First-principles data

## alpha-CsCl in Pm-3m
B3LYP results
Debye temperature (Θ$_D$): 133 K
lab value: Debye temperature 159 K (CsCl structure, 298 K, from elastic constants)

## thulium nickel borocarbide (TmNi₂B₂C) in No. 139
vdW-DF3-opt2 results
v$_L$: 5.96 km/s
transverse elastic wave velocity: 3.01 km/s
Debye temperature (Θ$_D$): 453 K
lab value: TmNi2B2C (phase not stated): Debye temperature 320 K (1.5 to 400 K, calorimetric, specific heat)

## B2 HfRu in Pm$\bar{3}$m
DFT (PBE) results
magnetic moment per atom: 0.00 μB per atom

## potassium magnesium carbonate (K$_2$Mg(CO$_3$)$_2$) in R$\bar{3}$m
HSEsol results
modulus of elasticity in shear (isotropic): 29.1 GPa
orientation-averaged Young's modulus: 75.6 GPa
isotropic transverse contraction ratio: 0.297
C$_{11}$: 179 GPa
C$_{12}$: 55.4 GPa
C$_{13}$: 29.2 GPa

## SrBi$_2$O$_6$ (strontium bismuth oxide) in P$\bar{3}$1m
vdW-DF-cx results
volume: 16.1 A^3/atom
lab value: volume 15.77 Å³/atom (diffraction)

## SmAlO3 in Pnma
HSE06 hybrid DFT results
remark: 4f levels left out
computed E$_{gap}$: 6.37 eV

## sphalerite-type cadmium telluride, on the r2SCAN+rVV10 structure
HISS results
computed E$_{gap}$: 1.90 eV
lab value: band gap 1.5 eV (zinc blende)

## Cu2MnIn in Fm-3m
revPBE results
volume: 15.4 A^3/atom
lab value: volume 14.80 Å³/atom (diffraction)

## T′-Nd2CuO4 in I4/mmm
HSE06+D3 results
ε(0): 15.1
lab value: static permittivity 19.3 (single crystal, in the basal plane, 300 K, infrared reflectance)

## 1T-zirconium(IV) sulfide, on the r2SCAN+rVV10 structure
r2SCAN+rVV10 with independent particles and r2SCAN+rVV10's gap, where absorption reaches 1 per μm results
remark: by direct transitions alone, 0.76 eV above the indirect gap
computed optical (excitonic) gap: 1.92 eV
lab value: band gap 1.68 eV (1T octahedral layered)

## B1 scandium mononitride
BEEF-vdW results
formation enthalpy: -1.89 eV atom⁻¹
lab value: formation enthalpy -75 kcal/mol (298 K)

## SrFe2As2 in I4/mmm
r2SCAN0 results
spin moment per Fe atom: 3.36 μB
lab value: ordered moment 0.94 μB (for Fe)